Relaxed structures from a DFT study of Ge on Se's site in ZnSe (F-43m)

They can include metastable forms and reference structures, such as a clean host or a free molecule. Learned potentials proposed many of the starting structures, and made any amorphous part.

A periodic cell (GeSe26Zn27, charge +4), relaxed in HSE06:
54
Lattice="-8.4998 0 8.4998 0 8.4998 8.4998 -8.4998 8.4998 0" pbc="T T T"
Zn -2.931 5.772 3.006
Zn -5.339 8.192 3.167
Zn -0.309 3.147 3.315
Se -4.217 4.168 4.287
Se -7.106 7.043 4.289
Se -9.918 9.827 4.291
Zn -5.499 5.771 5.576
Zn -2.9 8.332 5.604
Zn -11.332 5.668 5.676
Zn -8.455 8.508 5.748
Zn -11.284 11.276 5.728
Zn -8.437 14.094 5.74
Zn -5.664 11.275 5.761
Se -7.135 4.2 7.13
Se -9.935 7.088 7.073
Se -12.725 9.829 7.092
Se -7.067 9.889 7.137
Se -9.891 12.707 7.121
Se -4.204 7.035 7.183
Zn -5.202 3.148 8.201
Zn -0.317 8.028 8.191
Zn -8.489 5.865 8.515
Zn -11.263 8.51 8.549
Zn -5.667 8.496 8.525
Zn -8.483 11.305 8.528
Zn -3.034 11.329 8.528
Zn -11.272 14.097 8.573
Zn -5.679 14.091 8.559
Ge -8.196 2.559 8.798
Se -9.866 4.185 9.867
Se -12.717 7.043 9.901
Se -9.877 9.888 9.942
Se -7.07 12.696 9.939
Se -7.049 7.086 9.955
Se -4.265 9.88 9.951
Se -12.714 12.735 10.024
Se -9.916 15.546 10.011
Zn -8.484 8.496 11.336
Zn -2.881 8.493 11.349
Zn -11.25 11.281 11.34
Zn -5.668 11.317 11.337
Zn -8.449 14.094 11.328
Zn -5.656 5.71 11.358
Se -7.059 9.882 12.738
Se -9.929 12.767 12.749
Se -9.824 7.034 12.801
Se -12.684 9.93 12.818
Se -15.481 12.732 12.802
Se -12.737 15.567 12.778
Zn -8.479 11.331 13.973
Zn -5.665 8.496 14.128
Se -12.757 12.767 15.577
Se -15.496 15.541 15.592
Se -9.85 9.99 15.659

A periodic cell (GeSe26Zn27, charge +3, net moment 1 μB), relaxed in HSE06:
54
Lattice="-8.4998 0 8.4998 0 8.4998 8.4998 -8.4998 8.4998 0" pbc="T T T"
Zn -5.685 5.628 0.086
Zn -2.964 5.727 2.844
Zn -8.458 5.636 2.867
Zn -0.529 3.152 3.068
Zn -5.448 8.499 3.096
Se -7.119 7.176 4.221
Se -4.297 4.249 4.26
Se -9.981 9.851 4.262
Zn -2.926 2.794 5.646
Zn -5.697 5.738 5.594
Zn -11.343 5.673 5.707
Zn -8.502 8.524 5.721
Zn -0.159 5.674 5.779
Zn -2.723 8.393 5.816
Zn -5.585 11.247 5.839
Se -7.197 4.367 6.994
Se -4.279 7.023 7.129
Se -9.965 7.13 7.09
Se -12.814 9.862 7.093
Se -7.091 9.888 7.135
Se -9.946 12.615 7.103
Zn -5.523 3.144 8.075
Zn -0.303 8.118 8.252
Zn -2.793 5.646 8.418
Zn -8.544 5.762 8.502
Zn -11.336 8.528 8.546
Zn -5.682 8.476 8.534
Zn -2.911 11.297 8.531
Zn -8.479 11.293 8.566
Se -10.051 4.358 9.845
Se -7.105 7.069 9.938
Se -12.83 7.169 9.925
Se -4.3 9.897 9.932
Se -9.91 9.886 9.954
Se -7.098 12.721 9.953
Se -9.99 15.479 9.987
Se -12.841 12.554 10.051
Ge -14.8 10.963 10.71
Zn -5.687 5.751 11.346
Zn -2.932 8.487 11.321
Zn -8.504 8.479 11.36
Zn -5.691 11.321 11.355
Zn -11.194 11.257 11.462
Se -15.49 12.509 12.643
Se -9.919 7.019 12.75
Se -7.114 9.902 12.751
Se -9.904 12.785 12.801
Se -12.77 15.555 12.784
Se -12.567 9.902 12.971
Zn -5.729 8.491 14.122
Zn -8.512 11.302 14.144
Se -12.753 12.778 15.636
Se -15.566 15.481 15.563
Se -9.87 9.935 15.677

A periodic cell (GeSe26Zn27, charge +4), relaxed in DD-RSH-CAM with forces of up to 0.11 eV/Å left:
54
Lattice="-8.4998 0 8.4998 0 8.4998 8.4998 -8.4998 8.4998 0" pbc="T T T"
Zn -2.918 5.76 2.986
Zn -5.358 8.213 3.148
Zn -0.301 3.138 3.307
Se -4.212 4.171 4.292
Se -7.109 7.046 4.287
Se -9.914 9.818 4.284
Zn -5.519 5.758 5.589
Zn -2.888 8.351 5.616
Zn -11.334 5.668 5.675
Zn -8.454 8.506 5.747
Zn -11.284 11.262 5.728
Zn -8.422 14.093 5.741
Zn -5.663 11.274 5.761
Se -7.157 4.191 7.143
Se -9.941 7.092 7.067
Se -12.733 9.82 7.096
Se -7.067 9.889 7.139
Se -9.896 12.713 7.116
Se -4.198 7.03 7.181
Zn -5.211 3.139 8.21
Zn -0.308 8.037 8.2
Zn -8.493 5.875 8.512
Zn -11.264 8.509 8.549
Zn -5.664 8.492 8.523
Zn -8.486 11.306 8.526
Zn -3.041 11.331 8.525
Zn -11.272 14.096 8.588
Zn -5.679 14.09 8.559
Ge -8.194 2.555 8.8
Se -9.853 4.177 9.845
Se -12.719 7.046 9.897
Se -9.875 9.888 9.941
Se -7.07 12.695 9.938
Se -7.048 7.088 9.957
Se -4.266 9.879 9.952
Se -12.721 12.731 10.034
Se -9.912 15.554 10.021
Zn -8.486 8.492 11.339
Zn -11.25 11.28 11.341
Zn -5.666 11.318 11.34
Zn -8.449 14.093 11.328
Zn -5.653 5.712 11.36
Zn -2.884 8.491 11.351
Se -7.059 9.881 12.737
Se -9.935 12.773 12.746
Se -9.826 7.029 12.806
Se -12.685 9.934 12.817
Se -15.472 12.728 12.795
Se -12.736 15.567 12.779
Zn -8.483 11.333 13.965
Zn -5.664 8.493 14.125
Se -12.76 12.772 15.572
Se -15.487 15.55 15.597
Se -9.84 10.009 15.668

A periodic cell (GeSe26Zn27, charge +3, net moment 1 μB), relaxed in DD-RSH-CAM with forces of up to 0.11 eV/Å left:
54
Lattice="-8.4998 0 8.4998 0 8.4998 8.4998 -8.4998 8.4998 0" pbc="T T T"
Zn -5.686 5.627 0.087
Zn -2.969 5.731 2.837
Zn -8.457 5.636 2.867
Zn -0.537 3.155 3.064
Zn -5.453 8.502 3.092
Se -7.125 7.183 4.213
Se -4.291 4.249 4.264
Se -9.975 9.843 4.259
Zn -2.926 2.78 5.647
Zn -5.702 5.742 5.588
Zn -11.341 5.672 5.709
Zn -8.502 8.521 5.722
Zn -0.138 5.656 5.767
Zn -2.718 8.394 5.82
Zn -5.586 11.25 5.842
Se -7.207 4.375 6.987
Se -4.277 7.016 7.131
Se -9.967 7.132 7.088
Se -12.818 9.853 7.099
Se -7.093 9.889 7.135
Se -9.948 12.615 7.099
Zn -5.53 3.147 8.066
Zn -0.28 8.128 8.275
Zn -11.302 14.129 8.435
Zn -8.546 5.765 8.5
Zn -11.334 8.525 8.546
Zn -5.682 8.474 8.531
Zn -2.913 11.296 8.527
Zn -8.48 11.293 8.565
Se -10.057 4.364 9.835
Se -7.104 7.069 9.938
Se -12.839 7.176 9.918
Se -4.301 9.898 9.932
Se -9.91 9.887 9.951
Se -7.098 12.721 9.953
Se -9.991 15.478 9.991
Se -12.852 12.545 10.057
Ge -14.795 10.984 10.72
Zn -2.932 8.484 11.321
Zn -5.684 5.756 11.351
Zn -8.507 8.477 11.36
Zn -5.689 11.321 11.357
Zn -11.19 11.258 11.462
Se -15.485 12.504 12.637
Se -7.114 9.903 12.749
Se -9.917 7.011 12.751
Se -9.903 12.791 12.801
Se -12.765 15.557 12.789
Se -12.567 9.908 12.971
Zn -5.73 8.489 14.122
Zn -8.515 11.301 14.142
Se -12.753 12.784 15.636
Se -15.56 15.479 15.561
Se -9.859 9.938 15.688

A periodic cell (GeSe26Zn27, charge +3, net moment 1 μB), relaxed in r2SCAN:
54
Lattice="-8.4998 0 8.4998 0 8.4998 8.4998 -8.4998 8.4998 0" pbc="T T T"
Zn -2.814 5.716 2.925
Zn -5.263 8.183 3.102
Zn -0.295 2.971 3.244
Se -7.107 7.129 4.145
Se -4.193 4.218 4.201
Se -10.028 9.808 4.329
Zn -8.402 2.924 5.488
Zn -5.554 5.787 5.507
Zn -2.826 8.346 5.566
Zn -8.469 8.495 5.689
Zn -11.401 11.307 5.732
Zn -5.656 11.274 5.713
Zn -8.458 14.071 5.69
Se -7.058 4.438 6.853
Se -9.951 7.093 7.034
Se -4.187 7.076 7.08
Se -12.851 9.889 7.118
Se -7.072 9.885 7.082
Se -9.918 12.693 7.076
Zn -5.698 3.048 8.249
Zn -0.316 7.994 8.261
Zn -8.421 5.803 8.37
Zn -11.305 8.54 8.467
Zn -5.645 8.499 8.469
Zn -8.489 11.307 8.481
Zn -2.925 11.316 8.49
Zn -11.387 14.042 8.482
Zn -5.654 14.068 8.505
Ge -8.129 2.179 9.146
Se -9.737 4.144 9.792
Se -12.658 6.992 9.851
Se -7.054 7.087 9.879
Se -9.898 9.898 9.884
Se -4.241 9.889 9.896
Se -12.838 12.665 9.895
Se -7.066 12.697 9.897
Se -10.02 15.449 9.968
Zn -11.299 11.32 11.249
Zn -5.687 5.666 11.283
Zn -8.457 8.523 11.264
Zn -2.921 8.458 11.324
Zn -5.642 11.323 11.295
Zn -8.468 14.09 11.293
Se -9.778 7.044 12.74
Se -7.057 9.904 12.694
Se -15.526 12.679 12.744
Se -9.946 12.742 12.696
Se -12.8 15.539 12.739
Se -12.644 9.928 12.788
Zn -5.69 8.502 14.114
Zn -11.334 14.168 14.119
Se -12.718 12.726 15.545
Se -15.526 15.513 15.576
Se -9.68 10.026 15.694

A periodic cell (GeSe26Zn27, charge +3, net moment 1 μB), relaxed in r2SCAN:
54
Lattice="-8.4998 0 8.4998 0 8.4998 8.4998 -8.4998 8.4998 0" pbc="T T T"
Zn -2.844 5.576 2.984
Zn -0.399 3.099 3.144
Zn -5.337 8.251 3.352
Se -4.383 4.227 4.275
Se -7.131 7.056 4.314
Se -10.011 9.846 4.331
Zn -2.852 2.924 5.621
Zn -0.106 5.52 5.56
Zn -5.694 11.298 5.742
Zn -5.701 5.69 5.763
Zn -8.51 8.504 5.763
Zn -2.779 8.485 5.796
Se -7.138 4.237 7.136
Se -9.947 7.046 7.11
Se -4.245 7.071 7.138
Se -7.098 9.893 7.129
Se -9.967 12.696 7.113
Se -12.935 9.783 7.174
Zn -5.361 3.262 8.35
Zn -8.472 16.776 8.307
Zn -5.771 13.977 8.407
Zn -11.247 8.497 8.523
Zn -5.681 8.483 8.525
Zn -2.87 11.244 8.514
Zn -8.524 11.296 8.511
Zn -11.266 14.236 8.531
Zn -8.509 5.713 8.558
Ge -14.558 9.177 9.184
Se -13 7.174 9.79
Se -10.029 4.28 9.898
Se -7.091 7.074 9.945
Se -9.926 9.893 9.943
Se -4.273 9.878 9.932
Se -7.116 12.688 9.928
Se -9.812 15.61 9.944
Se -12.628 12.82 10.03
Zn -5.695 5.688 11.343
Zn -8.521 8.471 11.333
Zn -2.863 8.47 11.289
Zn -5.714 11.266 11.311
Zn -8.48 14.118 11.335
Zn -11.242 11.328 11.383
Se -7.119 9.876 12.742
Se -15.565 12.647 12.71
Se -12.713 15.534 12.736
Se -9.971 7.076 12.754
Se -9.867 12.743 12.799
Se -12.634 9.967 12.881
Zn -5.748 8.374 14.022
Zn -8.486 11.286 14.168
Zn -11.335 14.13 14.174
Se -15.605 15.37 15.41
Se -12.716 12.691 15.592
Se -9.829 9.895 15.659
